Computed values

Crystal & Symmetry & Case & experiment & Theory & Result \\
\hline
ZnAs & Pbca & temperature: 300 & thermal conductivity = 2 W/(m K) (295 K, total conductivity measured at 2-400 K) & Boltzmann equation in r²SCAN+rVV10 & BTE-calculated mean phonon thermal conductivity κ_ph at 300 K using the r²SCAN functional 3.63 W/m-K; lowest principal lattice thermal conductivity at 300 K from the phonon Boltzmann equation with r2SCAN force constants 3.19 W/m-K; κ_L anisotropy (max/min) at 300 K from the r²SCAN phonon BTE 1.24; mean fractional phonon linewidth at T = 300 K from r²SCAN Boltzmann transport calculations 3.60 %; off-diagonal share of the lattice thermal conductivity at 300 K from r2SCAN Boltzmann transport 6.00 % \\
zinc-blende GaP & F-43m & wavelength: 689 & electronic permittivity = 9.04 (zincblende) & HSE06 with independent particles & α_HSE06(689 nm) 0 per μm; independent-particle optical dielectric constant from the HSE06 band structure 8.24 \\